Calculated properties

When H2CdO2 (P-3m1) is measured, the band gap is 4.45 eV (nanostructure, 40 nm, optical absorption). We ran GW (G₀W₀@PBEsol) on H2CdO2 in Cm (+3% biaxial strain in the (001) plane) and found that its theoretical band gap is 3.33 eV.
When PdMgF6 in R-3 is calculated with hybrid DFT (HSE06), the theoretical band gap is 4.08 eV.
When Ti2TaNbGe2 in P-4m2 is calculated with HISS+SOC, the theoretical band gap is 0.00 eV.
When V3HfCN3 in I4mm (on the lattice of Ti3HfCN3) is calculated with AM05, the theoretical band gap is 0.00 eV.
When Hg2Zn2SeTe3 in P-4m2 is calculated with vdW-DF, the theoretical band gap is 0.00 eV.
We ran hybrid DFT (HSE06) on Ti2VMoN2 in Imm2 and found that its theoretical band gap is 0.00 eV.
When SnSi3O8 in Cmmm is calculated with hybrid DFT (HSE06), the theoretical band gap is 5.52 eV.
When gold monoiodide in C2/m is calculated with SCAN0, the theoretical band gap is 2.75 eV.
When D019 lanthanum trialuminide is calculated with hybrid DFT (HSE06), the theoretical band gap is 0.00 eV.
We ran LAK on Sc2HfVO in P4/mmm (on the lattice of Sc2HfNbO) and found that its theoretical band gap is 0.00 eV.
We ran OFR2 on nickel monophosphide in Cmcm and found that its theoretical band gap is 0.00 eV.
We ran hybrid DFT (HSE06) on BaSr2In4O9 in R32 and found that its theoretical band gap is 3.04 eV.
When Pb2SiGe2 in Cm is calculated with BEEF-vdW, the theoretical band gap is 0.00 eV.
Experiment gives TaTi3 (phase not stated) a band gap of 0 eV (a metal, no gap). We ran hybrid DFT (HSE06) on TaTi3 in I4/mmm and found that its theoretical band gap is 0.00 eV.
When LaYCu2O4 in P-6m2 (2 + 2 superlattice) is calculated with DD-RSH-CAM, the theoretical band gap is 4.80 eV.
We ran mBEEF on Zr2TiNbN4 in I4/mmm and found that its theoretical band gap is 0.00 eV.
When Ta2W2Ir in I4/mmm is calculated with DFT (PBEsol), the theoretical band gap is 0.00 eV.
We ran hybrid DFT (HSE06) on BaAu2Sn2 in I4/mmm (+4.5% shear strain between [110] and [001]) and found that its theoretical band gap is 0.00 eV.
When SnPb3STe2Se in Pm is calculated with hybrid DFT (HSE06), the theoretical band gap is 0.44 eV.
We ran HSE06+D3(BJ) on TiPtS3Te in P3m1 and found that its theoretical band gap is 0.00 eV.
We ran hybrid DFT (HSE06) on SrCu3O4 in Cmmm (remark: doubtful) and found that its theoretical band gap is 2.66 eV.
We ran WC on Rb2AgRhH6 in P-3m1 and found that its theoretical band gap is 2.25 eV.
When MgZrIrIn in F-43m (-1.5% uniaxial strain along [110]) is calculated with HISS, the theoretical band gap is 1.17 eV.
When antifluorite Li2Te in Fm-3m is calculated with hybrid DFT (HSE06), the theoretical band gap is 3.18 eV.
Measurements on ScBa2TaO6 (Fm-3m) find a band gap of 4.66 eV (powder, diffuse reflectance). We ran LAK on ScBa2TaO6 in Amm2 and found that its theoretical band gap is 2.08 eV.
Measurements on unstrained RuO2 (P42/mnm) find a band gap of 0 eV (a metal, no gap). When ruthenium oxide in P42/mnm (+0.5% uniaxial strain along [100]) is calculated with PBEsol+DMFT, the theoretical band gap is 0.00 eV.
When SnTaNbO6 in Cm (+0.5% biaxial strain in the (001) plane) is calculated with hybrid DFT (HSE06), the theoretical band gap is 3.31 eV.
When Y2Ni2In in Immm is calculated with DFT (r2SCAN), the theoretical band gap is 0.00 eV.
We ran r2SCAN50 on La3YS6 in P3m1 (-1% biaxial strain in the (11-20) plane) and found that its theoretical band gap is 5.47 eV.
We ran GAM on BiAlF6 in R-3 (on the lattice of BiGaF6) and found that its theoretical band gap is 5.67 eV.
We ran hybrid DFT (HSE06) on La2ScGa2 in Immm and found that its theoretical band gap is 0.00 eV.
We ran HSE03 on Ga2S2Te in I41md and found that its theoretical band gap is 2.83 eV.